* manganese zinc sulfide MnZn2S3 (I-4m2): DFT (PBE) me* 0.56 m_e
* lithium tantalum niobium oxide Li2TaNbO6 (R3), +2.4% [0001] uniaxial strain: DFT (PBEsol) computed electronic band gap 3.5 eV
* Ruddlesden-Popper strontium orthotitanate, (100) biaxial strain, ε∥ = +1.5%, ε⊥ = 0: DFT (PBEsol) minimum optical phonon frequency ω_min at the Γ point (imaginary modes negative) 67.80 cm-1
* Sb2Se2Te, freestanding sheet, both in-plane lattice constants changed by +0.8%: PBE+D3(BJ) (remark: doubtful) electron affinity χ 4.7 eV
* PdFeGaAl (P4mm): LAK (remark: doubtful) density of states N(E) averaged over approximately EF ± 0.2 eV 0.229 states/eV per atom
* α-B (R-3m): DFT (r2SCAN) volume 7 Å³/atom; vs observed: volume = 7.32 Å³/atom (diffraction)
* titanium tantalum niobium carbide TiTaNbC3 (I4mm), +1.6% (001) biaxial strain: RPBE computed electronic band gap 0.0 eV
* Ga6AlAs6Sb (Cm), at a pressure of 4 GPa: HSE06@PBE computed electronic band gap 1.4 eV
* hafnium niobium vanadium carbide HfNb2VC4 (R3m): DFT (PBE) volume 11 Å³/atom
* selenium (Pm-3m): DFT (LDA) (remark: doubtful) Fermi velocity averaged over the Fermi surface 16.34 10⁵ m/s
* cadmium copper oxide CdCu3O4 (Pm), +3.6% (001) biaxial strain: DFT (PBE) (remark: doubtful: it includes the strain energy of another functional's geometry) strain energy -1.317 meV per atom
* SiC (Amm2), +3% biaxial strain in the (001) plane, other dimensions held: Tersoff (force field) strain energy 28.00 meV per atom, average in-plane stress (σxx + σyy)/2 (tensile > 0) 13.02 GPa
* C14 TiZn2 (P63/mmc), +3% biaxial strain in the (0001) plane, other dimensions held: DFT (PBEsol) average nearest-neighbor distance 2.629 Å, shortest Ti nearest-neighbour distance 2.920 Å, longest center-to-vertex distance in the Ti coordination polyhedron 3.155 Å
* TiNb5 (P2/m): PET-OMat-S (machine-learned potential) (remark: without LO-TO splitting) highest optical phonon frequency at Γ 177 cm-1
* InAl2As2Bi (P3m1): DFT (LDA) volume 26 Å³/atom
* half-Heusler ScNiBi, (001) biaxial strain, ε∥ = -2.4%, ε⊥ = 0: DFT (PBE) strain energy 17.89 meV per atom, average in-plane stress (σxx + σyy)/2 (tensile > 0) -6.066 GPa
* WTa2 intermetallic (I4/mmm): DFT (PBE) volume 17 Å³/atom
* Th2SbN2 (I4/mmm), -3% (001) biaxial strain: DFT (r2SCAN) (remark: without LO-TO splitting) highest optical phonon frequency at Γ 598 cm-1
* ordered Ga0.75Al0.25N (P3m1): DFT (PBEsol) volume 11 Å³/atom
* wurtzite InSb (P63mc), started as Cmc21: DFT (PBEsol) volume 35 Å³/atom; vs observed: InSb (F-43m): volume = 33.85 Å³/atom (diffraction)
* BaTiO2S (Pmm2): MACE-MPA-0+D3(BJ) (machine-learned potential) volume 18 Å³/atom
* magnesium fluoride (Imma), starting space group Imma: DFT (PBE) static k value 4; vs observed: MgF2 (P42/mnm): static permittivity = 5 (bulk value)
* ScTaNb2Mn2 intermetallic (Imm2), -1% (001) biaxial strain: DFT (PBEsol) longest center-to-vertex distance in the Nb coordination polyhedron 3.018 Å, strain perpendicular to the (001) plane 1.300 %
* InBAsSb (R3m): DFT (LDA) density of states N(E) averaged over approximately EF ± 0.2 eV 0.353 states/eV per atom, Fermi velocity averaged over the Fermi surface 8.694 10⁵ m/s